Calculated properties

crystal, space group, case, lab value, functional, result
LiPb3BiO5, Cm, -, -, HSE06, calculated direct band gap 3.14 eV; D_calc 7.03 g/cc; decomposition energy (negative if stable) 37 meV atom⁻¹
Na2SrPdBi4, #129, "wavelength: 633, thickness: 10", -, "r2SCAN+rVV10, for the best-conducting or the mean polarisation", E_pl of the lowest plasmon mode (best-conducting or average polarization) 3.94 eV
lithium fluoride (LiF), #225, -, "density = 2.63 g/cm³ (cubic), cohesive energy = 4.42 eV per atom (NaCl type)", r2SCAN, D_calc 2.71 g/cc; decomposition energy (negative if stable) -764 meV atom⁻¹; cohesive energy 4.40 eV atom⁻¹
HfTi4Ru3, #229, -, -, r2SCAN, D_calc 9.06 g/cc; cohesive energy 5.96 eV atom⁻¹; density of states at the Fermi level 0.879 per eV per atom
scheelite-type cesium pertechnetate, -, -, -, r2SCAN, heat of formation -1.85 eV atom⁻¹
indium(III) selenide (In2Se3), #12, start: r²SCAN, In2Se3 (phase not stated): smallest direct gap = 1.42 eV (direct), G₀W₀@r2SCAN, lowest direct r2SCAN+G0W0 bandgap 1.64 eV; energy of the minimum direct gap above E_g in r²SCAN-based G₀W₀ 0.12 eV
Y5Rh3, P63/mcm, -, -, r2SCAN, heat of formation -0.70 eV atom⁻¹
spinel Lu2MgSe4, -, -, -, r2SCAN+rVV10, lowest zone-centre optical mode frequency 45 cm^-1; phonon ω_max 296 cm^-1
Sc3Ni15Rh5P6, #160, -, -, r2SCAN, D_calc 7.99 g/cc; decomposition energy (negative if stable) -10 meV atom⁻¹; cohesive energy 5.14 eV atom⁻¹; density of states at the Fermi level 0.57 per eV per atom
AcAu2, #191, -, -, r2SCAN, atomic volume 26.4 Å3/atom
CsZnIn2Sb3, P42/mmc, -, -, r2SCAN+rVV10, heat of formation -0.32 eV atom⁻¹
InTeBr, P3m1, -, -, r2SCAN+rVV10, calculated bandgap energy 1.94 eV
AlGeS3, #148, -, -, DD-r2SCANH with spin-orbit coupling, calculated bandgap energy 3.16 eV
Cs2Sn(OH)6, #148, -, -, HSE06, calculated bandgap energy 5.58 eV
Ga12P10Se2S, #4, -, -, r2SCAN, magnetic moment 0.00 Bohr magnetons per atom
KTiPSe5, C2/m, -, -, HSE06, calculated direct band gap 1.76 eV
CaScTcH6, #216, -, -, "PBEsol, fully quasi-harmonic", fully quasi-harmonic average linear thermal expansivity at 300 K using the PBEsol functional 30.4 ppm/K
Li5VSi2O9, #1, -, -, DD-r2SCANH, calculated bandgap energy 7.91 eV
AgGe2SbTe4, #160, -, -, r2SCAN, calculated bandgap energy 0.25 eV
KRu2As2, #139, -, -, r2SCAN, atomic volume 21.6 Å3/atom
Zn8BN, P3m1, -, -, "r2SCAN, from the optical spectrum", free-carrier plasma energy 6.19 eV
Y2MgCBr4, #166, -, -, HSE06, calculated direct band gap 1.71 eV
PtZnSi, F-43m, compare: structure, -, PBE, E_g (PBE) 0.00 eV
RuRhSb2, #14, -, -, r2SCAN, D_calc 10.03 g/cc; decomposition energy (negative if stable) -13 meV atom⁻¹; cohesive energy 4.58 eV atom⁻¹; density of states at the Fermi level 0.15 per eV per atom
LiGeBO4, I-4, -, -, r2SCAN+rVV10, D_calc 3.71 g/cc; decomposition energy (negative if stable) 5 meV atom⁻¹; cohesive energy 5.64 eV atom⁻¹
zinc silicon arsenide (ZnSiAs2), #112, -, "ZnSiAs2 (I-42d): smallest direct gap = 2.13 eV (300 K, A transition, electroreflectance); ZnSiAs2 (chalcopyrite, I-42d): density = 4.69 g/cm³ (pycnometric)", HSE06, calculated direct band gap 1.20 eV; D_calc 4.67 g/cc; decomposition energy (negative if stable) 27 meV atom⁻¹
RbSnF3, #11, -, "RbSnF3 (P21/c): volume = 20.64 Å³/atom (296 K, diffraction)", r2SCAN, atomic volume 21.7 Å3/atom
SrMg2As2, P-3m1, -, -, r2SCAN, atomic volume 25.0 Å3/atom
chromium phosphide (CrP), #187, -, -, r2SCAN, magnetic moment 0.00 Bohr magnetons per atom
KNbWO6, #46, -, -, HSE06, magnetic moment 0.00 Bohr magnetons per atom
SrAlSiH, #156, temperature: 300, -, "PET-OMAD, anharmonic (SCPH), static frequency at 300 K, on a structure that the potential relaxed and DFT didn't", static-limit frequency of the softest q = 0 optical phonon at 300 K from SCPH with a machine-learned force field 152 cm^-1
RaNiO3, #194, -, -, r2SCAN+U, magnetic moment 0.00 Bohr magnetons per atom